Simulation summary

MgCdZnO₃ in Cm, monoclinic, ε_[001] = +3%, uniaxial
functional: PBEsol
mean atomic volume: 13.2 Å³ per atom

rhombohedral elemental bismuth
functional: r2SCAN
mean atomic volume: 36.7 Å³ per atom
expt.: volume 35.39 Å³/atom (diffraction)

CdHg₂SeTe₂ in P3m1, trigonal
functional: r2SCAN
mean atomic volume: 33.3 Å³ per atom

Ti2TaMo3 in Cmmm, -2% biaxial strain in the (001) plane
functional: EAM (force field)
mean atomic volume: 16.2 Å³ per atom

CoRuGeSi in P4mm
functional: LAK
mean atomic volume: 13.1 Å³ per atom

Ag₂IBr in Imm2, orthorhombic
functional: GFN1-xTB (tight binding)
mean atomic volume: 27.1 Å³ per atom

Y5AlP6 in P-6m2
functional: PBEsol
mean atomic volume: 26.0 Å³ per atom

α-SnO in P4/nmm
functional: r2SCAN+rVV10
mean atomic volume: 17.2 Å³ per atom
expt.: volume 18.13 Å³/atom (296 K, diffraction)

YBaCuMnO₅ in P4mm, tetragonal
functional: PET-OMat-S (machine-learned potential)
mean atomic volume: 13.2 Å³ per atom

MgAg in R3̄m, rhombohedral, (0001) in-plane biaxial strain of -4.5%
functional: r2SCAN+D4
mean atomic volume: 17.1 Å³ per atom
expt.: unstrained MgAg (Pm-3m): volume 16.85 Å³/atom (diffraction)

MnNi3 in P4/mmm
functional: PET-OMat-S (machine-learned potential)
mean atomic volume: 10.8 Å³ per atom
expt.: MnNi3 (Pm-3m): volume 11.60 Å³/atom (diffraction)

Ti₆CN₅ in C2/m, monoclinic
functional: PBE
mean atomic volume: 9.7 Å³ per atom

antiperovskite Fe₃NiN, ε_[110] = +0.75%, uniaxial
functional: MACE-MPA-0 (machine-learned potential)
mean atomic volume: 10.6 Å³ per atom

Si₅Ge₃ in P4̄3m, cubic
functional: r2SCAN
mean atomic volume: 21.0 Å³ per atom

W₇Mo in C2/m, monoclinic
functional: r2SCAN
mean atomic volume: 15.9 Å³ per atom

rhombohedral copper scandium oxide, P = 6 GPa
functional: PET-OMat-S (machine-learned potential)
mean atomic volume: 12.7 Å³ per atom
expt.: CuScO2 (R-3m) at ambient pressure: volume 12.75 Å³/atom (diffraction)

beta-YPS in C2/m, monoclinic
functional: MACE-MPA-0+D3(BJ) (machine-learned potential)
mean atomic volume: 13.2 Å³ per atom
expt.: volume 12.91 Å³/atom (100 K, diffraction)

Ta₃NbC₄ in Cmmm, orthorhombic
functional: PBEsol
mean atomic volume: 11.0 Å³ per atom

CaIn in Pm-3m
functional: r2SCAN
mean atomic volume: 28.5 Å³ per atom

CsCl-type nickel monoaluminide, P = 4.5 GPa
functional: PBEsol
mean atomic volume: 11.4 Å³ per atom
expt.: NiAl (Pm-3m) at ambient pressure: volume 11.96 Å³/atom (diffraction)

Pb₃HfTi₂O₉ in Pmm2, orthorhombic
functional: PW91
mean atomic volume: 13.7 Å³ per atom

AuGaGeSe₄ in I4̄, tetragonal
functional: PBE
mean atomic volume: 25.9 Å³ per atom

ScTi3C4 in Cmmm, +1.5% biaxial strain in the (010) plane
functional: PBEsol
mean atomic volume: 10.7 Å³ per atom

CaCu₂Bi₂ in P3̄m1, trigonal
functional: PBEsol
mean atomic volume: 24.0 Å³ per atom